First-principles data

Within PET-OMat-S (machine-learned potential), MgCd3SSe3 (R3m) (+2% biaxial strain in the (0001) plane, other dimensions held) (remark: without LO-TO splitting) is found to have a maximum zone-center phonon frequency (no LO-TO splitting) of 281 cm⁻¹.
AlBN2 (P-4m2, no. 115) ((110) in-plane biaxial strain of +1.5%) was studied in r²SCAN (remark: without LO-TO splitting), where its maximum zone-center phonon frequency (no LO-TO splitting) equals 939 cm⁻¹.
A-type La2O3 (under uniaxial strain of +1.5% in the [11-20] direction) was studied in r²SCAN, where its mean ε_trans equals -0.611 %.
ScZn2 (P-62m) was studied in GGA-PBEsol, where its enthalpy of formation equals -0.37 eV/atom.
Within GGA-PBEsol, LaY2InN (P4/mmm) is found to have a mass density of 6.386 g cm⁻³, a mean nearest-neighbor separation of 2.624 angstrom, a lattice constant a of 4.808 angstrom, a c-axis lattice parameter of 5.012 angstrom, a mean interatomic distance between lanthanum and its 2 nearest neighbouring atoms of 2.506 angstrom and a mean interatomic distance between yttrium and its 2 nearest neighbouring atoms of 2.404 angstrom.
Within SG4, Zr4SbC2As (P-6m2, no. 187) is found to have a mean atomic volume of 16.7 Å^3/atom.
CdGa2O4 (Imma, no. 74) was studied in GFN1-xTB (tight binding), where its G_Hill equals 35.25 GPa, its Young's modulus (Voigt–Reuss–Hill average) equals 93.48 GPa, its highest Γ-point phonon frequency of the simulation cell equals 504.2 cm⁻¹, its Poisson's ratio from the Hill-averaged bulk and shear moduli equals 0.326, its longitudinal sound velocity vl (polycrystalline) equals 4.650 km/s and its isotropic aggregate VS equals 2.363 km/s.
RuGa2 (Fddd) (at 4.5 GPa) was studied in DFT-LDA, where its lowest optical phonon frequency at Γ (imaginary shown as negative) equals 88.74 cm⁻¹.
Within r²SCAN, HgPb3STe3 (R3m, no. 160) is found to have an average electron effective mass of 0.44 m0.
Ta3Cu2 (I4/mmm, no. 139) (at 4 GPa) was studied in HSE (remark: without LO-TO splitting), where its maximum zone-center phonon frequency (no LO-TO splitting) equals 207 cm⁻¹.
Cs3RbTe2 (P-4m2, no. 115) was studied in vdW-DF3-opt1, where its mean atomic volume equals 54.5 Å^3/atom.
Within r²SCAN, SrCaAu2Ga2 (P-3m1, no. 164) is found to have an enthalpy of formation of -0.73 eV/atom.
Within optB88-vdW, Cs2HfF6 (P-3m1) is found to have a mean atomic volume of 19.1 Å^3/atom. As measured, it has a volume of 19.65 Å³/atom (diffraction).
Ba3SeTe2 (Immm, no. 71) was studied in rev-vdW-DF2, where its enthalpy of formation equals -1.92 eV/atom.
Within SevenNet-0 (machine-learned potential), Rh2Ga2Ge (P-3m1, no. 164) is found to have a compression modulus of 152 GPa.
Within r²SCAN, c-BN ((111) in-plane biaxial strain of +1%) is found to have a calculated band gap Eg of 4.92 eV. As measured, unstrained BN (cubic, F-43m) has a band gap of 6.5 eV (300 K).